Calculated properties

| Compound | Symmetry | System | Theory | Remark | Result | measured |
|---|---|---|---|---|---|---|
| Ga2Te2Se | Imm2 | - | r2SCAN+rVV10 | - | bulk modulus 31 GPa | Ga2Te2Se (defect zincblende, semi-periodic 2D vacancy structures, F-43m): bulk modulus = 40.5 GPa (powder, 300 K, high-pressure X-ray diffraction in diamond anvil cell) |
| WRu5Si4 | R-3m | (11-20) surface | r²SCAN | perhaps lowered by a distortion | surface energy 1.51 J/m2 | - |
| Cd3RhNa | Cmmm | - | r²SCAN | - | calculated band gap 0.00 eV | - |
| ZnLaSbO | P4/nmm | (101) surface | r²SCAN | - | surface energy 0.69 J/m2 | - |
| Ni2GeP | Pbcm | (110) surface, treated as non-magnetic | r²SCAN | - | surface energy 1.27 J/m2 | - |
| alpha′-digallium trisulfide | Cc | - | derived from DFT (r2SCAN) | - | band gap of the r2SCAN run from which G0W0 starts 2.30 eV | - |
| trinickel phosphide | I-4 | - | r²SCAN | - | shear modulus 63 GPa; Young's modulus 173 GPa | - |
| layered perovskite Ti2Ca3O7 | - | - | HSE | - | calculated least direct gap 4.16 eV; density 3.83 g/cm³; energy above competing phases 25 meV/atom | band gap = 3.94 eV (single crystal, 300 K, optical absorption), density = 3.75 g/cm³ (annealed at 1200 C) |
| ilmenite NaSbO3 | R-3 | - | r2SCAN+rVV10 | - | volume 12.8 Å³/atom | volume = 12.92 Å³/atom (diffraction) |
| wurtzite-derived Mg2PN3 | - | - | diffusion Monte Carlo on cohesion (with LDA's fixed nodes, against r2SCAN+rVV10) | - | correction by diffusion Monte Carlo to the cohesive energy -0.15 eV per atom | - |
| Fe2Sr3O5 | Immm | - | HSE | - | volume 14.5 Å³/atom | - |
| Sn2Be2As3P | C2 | - | HSE | - | calculated band gap 1.36 eV | - |
| Ga3Co2Ti3 | P-62m | - | r²SCAN | - | energy of formation -0.48 eV/atom | - |
| CaB2C6 | Fmm2 | - | derived from r2SCAN and from AFQMC on cohesion (with the RPA's size correction) | - | cohesive energy by AFQMC per volume 0.5906 eV/Å³ | - |
| LaNiAs2 | P4/nmm | - | the RPA on the bulk modulus (on r2SCAN's orbitals) | - | bulk modulus by the RPA 98.1 GPa | - |
| ilmenite (iron titanium trioxide) | - | - | HSE | - | energy of formation -2.57 eV/atom | formation enthalpy = -1237.6 kJ/mol, or -2.5654 eV/atom (trigonal, 298 K) |
| InGeSe3 | R-3 | - | derived from G0W0 from HSE06 | - | widening of HSE06's gap by G0W0 0.33 eV | - |
| alpha-strontium carbodiimide | - | - | r²SCAN | - | volume 16.7 Å³/atom | SrCN2 (R-3m): volume = 17.12 Å³/atom (293 K, diffraction) |
| K2Ta3Cl9 | C2/m | - | r²SCAN | - | volume 26.0 Å³/atom | volume = 25.31 Å³/atom (293 K, diffraction) |
| Sr3B2S6 | C2/c | (110) surface | r²SCAN | - | surface energy 0.41 J/m2 | - |
| Sr2OTe | P4/nmm | - | r2SCAN+rVV10 | - | bulk modulus 49 GPa | - |
| Sn2HgCaAs4 | I-4 | - | r2SCAN+rVV10 | - | volume 29.8 Å³/atom | - |
| crednerite MnCuO2 | - | - | r2SCAN+U | - | energy of formation -1.51 eV/atom | - |
| wolframite-type magnesium wolframate | - | - | r2SCAN+rVV10 | - | volume 10.8 Å³/atom | volume = 10.98 Å³/atom (diffraction) |
| NbHf5C6 | C2/m | - | r²SCAN | - | volume 12.2 Å³/atom | - |
| Sb2Se2S | Pnma | - | r2SCAN+rVV10 | - | net moment 0.00 μB/atom | - |
| Ni4MgAs2 | P42/mnm | - | r²SCAN | - | net moment 0.00 μB/atom | - |
| Cu15YGd4Ba10O35 | Pmmm | - | r²SCAN | - | density 6.91 g/cm³; energy above competing phases 8 meV/atom; cohesive energy 5.09 eV/atom; states at Fermi level 0.20 per eV per atom | - |
| FeSO4·4H2O | P21/c | - | r2SCAN+U+rVV10 | - | volume 8.6 Å³/atom | volume = 9.04 Å³/atom (diffraction) |
| B1 manganous oxide | - | - | r2SCAN+U | - | bulk modulus 161 GPa | bulk modulus = 151.6 GPa (rock salt, 280 K, adiabatic, pulse ultrasonics) |
| pyrophanite (manganese metatitanate) | - | - | spin-polarised G0W0 from HSE06 (with r2SCAN+U's spin-orbit coupling added) | - | splitting of the conduction edge between the spins by G0W0 from HSE06 with spin-orbit coupling 0.00 eV; band gap by G0W0 from HSE06 with spin-orbit coupling 4.21 eV; margin from the conduction edge up to the lowest empty d level by G0W0 from HSE06 with spin-orbit coupling 0.00 eV | - |
| CoFe6 | R-3m | (01-12) surface | r²SCAN | - | work function 3.79 eV | - |